Compound  Space group  System  Theory  Remark  Result  experiment
La1 Si1 Zn3  No. 107  lattice parameters set to LaZn<sub>3</sub>Al values  PBEsol  -  resistivity times mean free path, ρλ (along c) 17.38 10⁻¹⁶ Ω m²  -
ordered In<sub>0.4</sub>Ga<sub>0.4</sub>Al<sub>0.2</sub>As<sub>0.8</sub>P<sub>0.2</sub>  No. 8  -  PBEsol  -  energy of formation -0.3 eV per atom  -
Al1 H2 N1  No. 156  -  HSE06+D3(BJ)  -  calculated band gap 5.9 eV  -
Ga3 N1 P2  No. 119  under uniaxial strain of -3% in the [001] direction, other dimensions fixed  revPBE0  -  calculated smallest direct gap 1.992 eV  -
In3 Mo2 Sb1  No. 42  -  HISS  -  volume 21 Å³ per atom  -
Al1 Au1 Mg4  No. 97  -  r2SCAN  -  energy of formation -0.2 eV per atom  -
body-centered cubic Mo  -  under uniaxial strain of -1% in the [110] direction  r2SCAN  -  electron-phonon coupling constant λ 0.418; electrons' mean free path at 300 K 13.37 nm  unstrained Mo (Im-3m): electron–phonon coupling constant = 0.41 (by McMillan's formula, inverted McMillan formula from Tc and the Debye temperature)
PbNb2O6  C2/m  -  vdW-DF2  -  volume 16 Å³ per atom  PbNb2O6 (R3m): volume = 13.62 Å³/atom (diffraction)
Hf1 N4 Ta1 Zr2  No. 156  -  N12  -  energy of formation -1.5 eV per atom  -
ordered ZnGaSnSb<sub>2.5</sub>As<sub>0.5</sub>  No. 5  -  LDA  -  density of states within about 0.4 eV of the Fermi level 0.139 states/eV per atom  -
Sr4TeSe3  R-3m  -  optPBE-vdW  without LO-TO splitting  top optical phonon 181 cm⁻¹  -
Hf1 Ru2 Si1  No. 123  -  PET-OMAD-S (machine-learned potential)  -  volume 14 Å³ per atom  -